[PBEsol] rhombohedral yttrium orthoaluminate (R-3c, #167), (11-20) facet, 7.9 Å film: ionization energy = 6.50 eV
[r2SCAN] hexagonal AuLaGe (P63mc, #186), Al_Ge center, 25% Al: lattice constant a = 4.479 Å, lattice constant c = 8.333 Å, mean distance from the doped site to its 3 nearest neighbours = 2.593 Å, change in volume per atom = 1.186 %
[PBEsol] monoclinic ordered AlP0.75As0.25 (Cm, #8), (010) facet, 3.9 Å film: electron affinity = 3.85 eV
[SevenNet-l3i5 (machine-learned potential)] orthorhombic Sr3As4 (Fdd2, #43): volume = 29.3 Å³/atom; vs experiment: volume 28.30 Å³/atom (diffraction)
[r2SCAN] tetragonal FeLiP (P4/nmm, #129), Cu_Fe center, 1 in 8: substitution energy = 0.22 eV
[PBE] monoclinic ordered Sn0.5Ge0.5O2 (P21/c, #14), (010) facet, 4.7 Å film: surface energy = 0.86 J/m2
[RPBE] hexagonal ZnAu (P63/mmc, #194), (10-10) facet, 6.8 Å film: density of states within about 0.2 eV of the Fermi level = 0.297 states/eV per atom
[HSE03] Bi2O2S (I4/mmm): calculated band gap = 1.36 eV
[r2SCAN] Pb6Se2STe3 (Cm): volume = 31.6 Å³/atom
[MACE-MPA-0 (machine-learned potential)] corundum-type In2O3 (R-3c): elastic constant C44 = 60.37 GPa, Poisson's ratio (Hill average) = 0.320, longitudinal speed of sound in a polycrystal = 5.801 km/s, transverse speed of sound in a polycrystal = 2.984 km/s, elastic Debye temperature = 420.6 K
[LAK] trigonal ordered AlP0.5Sb0.5 (P3m1, #156) (remark: doubtful: it includes the strain energy of another functional's geometry): energy of formation = -0.37 eV/atom
[PBE] orthorhombic VNbAsP (Imm2, #44): lattice constant a = 3.323 Å, lattice constant b = 3.337 Å, lattice constant c = 11.30 Å, density = 6.618 g/cm³, mean distance to the nearest neighbour = 2.500 Å, shortest distance between two atoms = 2.486 Å
[LDA] Ge2Si3 (R3m), As substituting for Si (site 5 of 6), 1 in 24 (remark: doubtful: it includes the strain energy of another functional's geometry): substitution energy = 0.44 eV
[vdW-DF-C09] beta-PdBi2, As_Bi center, under -1.2% of biaxial strain in the (001) plane, 1 in 18 (remark: doubtful: it includes the strain energy of another functional's geometry): substitution energy = 0.24 eV
[LDA] rhombohedral In3ScO6 (R3, #146), Mg_Sc center, 1 in 4: lattice constant a = 5.408 Å, lattice constant c = 14.34 Å, mean distance from the doped site to its 6 nearest neighbours = 2.105 Å, change in volume per atom = -0.470 %
[PBEsol] chalcopyrite magnesium silicon nitride, Al_Si center, 25% Al: net spin moment of the cell = 1 μB, largest spin moment on one atom = 0.146 μB
[r2SCAN+D3(BJ)] PbF4 (I4/mmm), sheet, 1 layer: cleavage energy = 0.37 J/m2
[LDA] tetragonal tetrapalladium sulfide (P-421c, #114), (100) facet, 10.1 Å film: mean distance to the nearest neighbour = 2.291 Å, distance between the film's outermost nuclei = 8.908 Å, shortest distance between two atoms = 2.232 Å
[PBE] rhombohedral RuBiO3 (R3c, #161): lattice constant a = 5.796 Å, lattice constant c = 12.74 Å
[PBE] orthorhombic FeTiB2 (Pmn21, #31), (100) facet, 6.0 Å film (remark: not the ground state): work function = 4.29 eV
[LDA] trigonal ordered Ga0.25Al0.75N (P3m1, #156), Va_Al[0] center (site 1 of 3), 32-atom cell, from the pure elements: defect formation energy = 9.94 eV
[BLYP] tetragonal cadmium chromium sulfide (I41/amd, #141), Bi_Cd center, 1 in 4 (remark: doubtful: the moment doesn't fit the electron count, so bands are partly filled on this k-mesh): net spin moment of the cell = 23.1 μB, largest spin moment on one atom = 2.730 μB
[PBE] rhombohedral ordered Sn0.5Ge0.5 (R-3m, #166), Sb_Sn center, 1 in 14 (remark: doubtful: it includes the strain energy of another functional's geometry): substitution energy = 0.06 eV
[r2SCAN] niobium indium carbide MAX phase (P63/mmc, #194), N_i[0] center, 32-atom cell, from the pure elements (remark: doubtful: it includes the strain energy of another functional's geometry): defect formation energy = 1.01 eV